Calculated properties

| formula | symmetry | experiment | theory | remark | ΔHf [eV atom⁻¹] |
|---|---|---|---|---|---|
| Pd4CuIn | F-43m | - | MACE-MPA-0 (machine-learned potential) | - | 0.00 |
| BiSb3P4Te4 | P1 | - | LDA | - | 0.15 |
| pentaerythritol (C5H12O4) | - | formation enthalpy -920.5 kJ/mol (combustion calorimetry) | r²SCAN+rVV10 | - | -0.53 |
| Mg2MoO4 | C2/c | - | r²SCAN | - | -2.34 |
| CsRbPdH4 | I-4m2 | - | RPA@r²SCAN | - | -0.29 |
| RbCuCoTe2 | I-4m2 | - | PBEsol | - | -0.27 |
| InGaAl4P2As4 | C2/m | - | PBEsol | - | -0.19 |
| Ca3Ag4In2 | C2/m | - | OFR2 | doubtful: it includes the strain energy of another functional's geometry | -0.33 |
| In4SbTe3S | Cm | - | PBEsol | - | -0.24 |
| InAlNSb | P3m1 | - | HSE06 | doubtful: it includes the strain energy of another functional's geometry | -0.03 |
| K2Sn2O5 | C2/m | - | TPSS | - | -1.61 |
| Fr2SnH6 | P-3m1 | - | PET-MAD-S 1.6+D3(BJ) (machine-learned potential) | - | -0.05 |